| Formula | Symmetry | System | observed | Method | Remark | Result |
|---|---|---|---|---|---|---|
| monoclinic YAu₃Ga₂ | C2/m, monoclinic | - | - | DFT (LDA) | - | theoretical band gap 0.0 eV |
| IrNi6Cu | P4/mmm | Fe substituting for Ni (next to 4 Ir and 8 Ni), 1 in 24 | - | BEEF-vdW | doubtful: it includes the strain energy of another functional's geometry | substitution energy -0.3 eV |
| Ga₄Te₂SeS | - | neutral vacancy on the Ga sublattice (VGa) (site 5 of 8) in a sheet, 32-atom simulation cell, with respect to the elemental phases | - | DFT (r2SCAN) | - | defect formation energy 2.6 eV |
| tetragonal Hf₅Fe₄Cu | P4/mmm, tetragonal | (1 0 1)-oriented surface, slab thickness = 9.1 Å | - | DFT (PBEsol) | - | surface energy 2.8 J/m2 |
| monoclinic LaYBiSc₃O₉ | Cm, monoclinic | - | - | DFT (PBEsol) | doubtful | hole mass (harmonic mean over directions) 2.512 m_e |
| monoclinic Hg₂Zn₂S₃Se | Pm, monoclinic | neutral vacancy on the S sublattice (VS) (site 3 of 3), 32-atom host supercell | - | hybrid DFT (HSE06) | - | theoretical widest gap near the Fermi level 1.988 eV; theoretical gap between filled and empty levels 1.988 eV |
| V4C3 | Cmmm | - | - | DFT (LDA) | - | density of states within about 0.4 eV of the Fermi level 0.595 states/eV per atom |
| rhombohedral Y₂VIr₃ | R3̄m, rhombohedral | neutral Y-on-vanadium antisite (Y_V), 24-atom host supercell | - | HISS+SOC | - | density of states within about 0.4 eV of the Fermi level 0.408 states/eV per atom |
| scheelite lanthanum niobate | - | (1 0 1)-oriented surface, slab thickness = 9.7 Å | LaNbO4 (C2/c): optical gap 4.35 eV (from a fit that allows for excitons, at an unstated temperature, by diffuse reflectance, on a powder) | DFT (r2SCAN) | - | theoretical band gap 4.6 eV |
| rhombohedral SrPtO₃ | R3̄, rhombohedral | (112̄0)-oriented surface, slab thickness = 8.3 Å | - | DFT (r2SCAN) | - | mean distance to the nearest neighbour 2.064 Å; distance between the film's outermost nuclei 7.468 Å; shortest distance between two atoms 1.869 Å |
| monoclinic CaRhZn | C2/m, monoclinic | Cd at the Zn position (CdZn), sublattice concentration 1/12 | - | hybrid DFT (HSE06) | - | density of states within about 0.4 eV of the Fermi level 0.373 states/eV per atom |
| orthorhombic LaCuAu₂ | Cmcm, orthorhombic | - | - | DFT (r2SCAN) | - | density 11.48 g/cm³; mean distance to the nearest neighbour 2.827 Å; lattice constant a 6.751 Å; lattice constant b 11.32 Å; lattice constant c 4.518 Å; mean distance from Au to its 12 nearest neighbours 3.122 Å |